Simulation summary

HfTaC2 in R-3m, (11-20) surface, 6.3 Å film by PBE (remark: doubtful) -> density of states within about 0.2 eV of the Fermi level 0.424 states/eV per atom
indium phosphide(110) slab, slab thickness = 6.3 Å by PBE -> electron affinity 4.49 eV; vs measured: electron affinity 4.38 eV (single crystal, (110) face, photoelectric threshold minus gap)
ordered Ti0.5Zr0.5O2 in P2_1/c, monoclinic by LAK -> electron effective mass 1.09 electron masses
tin disulfide, 2D form by LDA -> lattice constant a 3.618 Å, mean distance to the nearest neighbour 2.553 Å, height between the outermost atoms 2.936 Å, mean distance from S to its 3 nearest neighbours 2.553 Å
MgLa6In in Cm by PBE -> shortest distance between two atoms 3.380 Å
SiO2 in P6322, neutral O interstitial, 36-atom cell by LDA -> net spin moment of the cell 2 μB, largest spin moment on one atom 1.077 μB
niobium diselenide in P6_3/mmc, hexagonal, 2D form, 3 layers thick by PBE+D3(BJ) -> density of states within about 0.2 eV of the Fermi level 0.892 states/eV per atom
Bi3SbAs2Se3Te6, 2D form by LDA (remark: doubtful) -> ionization energy 5.51 eV
Be3ZnO4 in Amm2 by PBE -> lattice constant a 2.799 Å, lattice constant b 6.793 Å, lattice constant c 7.273 Å
ordered ScMg0.5Zn0.5AlO4 in Imm2, orthorhombic by LDA (remark: doubtful) -> hole mass (harmonic mean over directions) 1.073 m_e
CaPbF4 in R-3m, rhombohedral, antimony at the lead position, biaxial ε∥ = -1% in (0001) ({111} in cubic indices), 1/4 substitution by PBE0@PBE -> computed widest gap near the Fermi level 3.775 eV, computed gap between filled and empty levels 1.758 eV, net spin moment of the cell 0.988 μB, largest spin moment on one atom 0.334 μB
Zr2TiPtSi4 in Pm by r²SCAN (remark: doubtful: the average over energy may be far from the value at the Fermi level itself, and can even change the other way) -> density of states within about 0.4 eV of the Fermi level 0.473 states/eV per atom
Ga2AlP3(11-20) slab in P3m1, trigonal, slab thickness = 3.9 Å by PBE -> ionization energy 5.74 eV
GeSi5 in P3m1, (11-20) surface, 7.8 Å film, hydrogen-capped by optB88-vdW -> ionization energy 4.93 eV
ordered Mg0.5Zn0.5H2O2, neutral oxygen vacancy (3-fold site) in a sheet, supercell of 20 atoms by rSCAN (remark: doubtful) -> ionization energy 3.99 eV
BC8 germanium, substitutional arsenic impurity, 1 in every 32 substituted by r²SCAN -> substitution energy 0.27 eV
face-centered cubic titanium by MEAM (force field) -> volume 17.6 Å³ per atom; vs measured: Ti (P63/mmc): volume 17.64 Å³/atom (diffraction)
ordered CdGe0.5Si0.5O3 in R3, rhombohedral, neutral cadmium-on-germanium antisite, supercell of 40 atoms by PBEsol -> computed widest gap near the Fermi level 1.379 eV, computed gap between filled and empty levels 0.352 eV
GaInO3(0001) slab in R-3, rhombohedral, slab thickness = 4.7 Å by MACE-MPA-0 (machine-learned potential) -> surface energy 1.26 J/m²
HfTi2N3 in P-3m1, trigonal, selenium at the nitrogen position (next to 3 Hf and 3 Ti), with 8.33% selenium by PBEsol -> lattice constant a 3.120 Å, lattice constant c 7.563 Å, mean distance from the doped site to its 6 nearest neighbours 2.436 Å, change in volume per atom 6.040 %
CdHfO3 in R3c by r2SCANh -> computed smallest direct gap 3.964 eV
rutile SnO2 in P42/mnm, (001) surface, 8.0 Å film by WC -> ionization energy 6.48 eV; vs measured: SnO2 (P42/mnm): ionisation energy 8.6 eV
Al3BP4 in Cm, monoclinic, neutral aluminum vacancy (site 1 of 3), supercell of 32 atoms by PBE (remark: doubtful: the cell, or its vacuum, may be too small for this result) -> computed widest gap near the Fermi level 0.696 eV, computed gap between filled and empty levels 0.000 eV
BiSbTe3 in R3m, rhombohedral by PBE+D3(BJ) (remark: doubtful: the gap is so narrow that the bands may be crossed or inverted) -> computed band gap 0.07 eV
NaCl-type scandium phosphide(110) slab, slab thickness = 3.7 Å by PET-OMat-S (machine-learned potential) -> surface energy 1.24 J/m²
CaBeZnGe2 in P4/nmm, tetragonal by PET-MAD-S 1.6 (machine-learned potential) (remark: without LO-TO splitting) -> highest zone-center phonon 536 cm⁻¹
BiCuSeO in P4/nmm by LDA -> lattice constant a 3.853 Å, lattice constant c 8.812 Å, density 9.328 g/cm³, mean distance to the nearest neighbour 2.378 Å, shortest distance between two atoms 2.298 Å; vs measured: a = 3.921, c = 8.913 Å (ZrCuSiAs-type tetragonal, powder, XRD refinement), density 8.9 g/cm³ (298 K, theoretical density from unit cell)
TiSn3S8 in R-3m, rhombohedral, phosphorus at the sulfur position (next to 2 Sn and 1 Ti), 1 in every 16 substituted by PBEsol -> computed gap between filled and empty levels 0.000 eV
ZrSnSi2SO7 in Cm, monoclinic by r²SCAN -> electron effective mass 0.58 electron masses
TaWMo2 in Fm-3m, (110) surface, 9.0 Å film by optB88-vdW -> work function 4.80 eV
Zr3WTiC5 in R3m, rhombohedral by SevenNet-l3i5 (machine-learned potential) -> formation energy -0.67 eV per atom
In2V2O3S3 in C2, monoclinic, chlorine at the sulfur position (4-fold site), with 16.7% chlorine by r²SCAN -> density of states within about 0.4 eV of the Fermi level 0.237 states/eV per atom, spin polarisation near the Fermi level 78.64 %, net spin moment of the cell 8.904 μB, largest spin moment on one atom 1.589 μB